SrSnSe3 [Pnma] was studied in HSE06@PBE, where its theoretical smallest direct gap equals 0.841 eV.
BeGeS3 [R3m] (under biaxial strain of -1.6% in the (0001) plane) was studied in PBE+D3(BJ), where its theoretical smallest direct gap equals 1.137 eV.
thenardite (Na2SO4) [Fddd] (+2% uniaxial strain along [100]) was studied in WC, where its theoretical smallest direct gap equals 5.430 eV.
Within DFT (PBEsol), CdTiO3 [Imma] (on the lattice of ZnTiO3) is found to have a theoretical smallest direct gap of 2.129 eV. In the lab, unstrained CdTiO3 (Pnma) shows a band gap of 2.8 eV (powder, diffuse reflectance).
Within PBE0@PBE, HfSnO4 [Cmmm] (at 7.5 GPa) is found to have a theoretical smallest direct gap of 5.210 eV.
Cu2ScGaO4 [P-3m1] was studied in HSE06 hybrid DFT, where its theoretical smallest direct gap equals 3.684 eV.
Within HSE06 hybrid DFT, CsSrBr3 [Pnma] (ε_[010] = -2.25%, uniaxial) is found to have a theoretical smallest direct gap of 5.939 eV.
Within DFT (PBEsol), YBiIn2O6 [P-3m1] is found to have a theoretical smallest direct gap of 2.216 eV.
Within HSE06@PBE, Sr3SO6 [Cmcm] (at 2 GPa) is found to have a theoretical smallest direct gap of 3.494 eV.
Within PBE+D3(BJ), InGaAl2N4 [Cm] (+1.6% biaxial strain in the (001) plane, other dimensions held) is found to have a theoretical smallest direct gap of 1.705 eV.
Within DFT-LDA, RbCuTiN2 [P-4m2] (ε_[001] = +1.5%, uniaxial) is found to have a theoretical smallest direct gap of 1.192 eV.
Within HSE06 hybrid DFT, RbZn4As3 [P4/mmm] (ε_[110] = +0.8%, uniaxial) is found to have a theoretical smallest direct gap of 0.673 eV. Experimentally, unstrained RbZn4As3 (P4/mmm) has a band gap of 0.58 eV (polycrystal, Arrhenius fit of intrinsic resistivity above 595 K).
BeZnSTe [Cm] (under biaxial strain of -1.6% in the (001) plane) was studied in HSE06@PBE, where its theoretical smallest direct gap equals 2.529 eV.
Mg4SiGe [P4/mmm] was studied in DFT (PBE) (remark: doubtful: the gap is so narrow that the bands may be crossed or inverted), where its theoretical smallest direct gap equals 0.134 eV.
TiPtS4 [C2/m] was studied in optB88-vdW, where its theoretical smallest direct gap equals 0.419 eV.
Within HSE06@PBE, Al5P4As [I-4] (ε_[001] = -2.4%, uniaxial) is found to have a theoretical smallest direct gap of 2.824 eV.